Calculated properties

CHGNet 0.3.0 (machine-learned potential) predicts that cubic O3PbZr has a volume of 15 Å³ per atom. Measurements on O3PbZr (Pbam) find a volume of 14.25 Å³/atom (300 K, diffraction).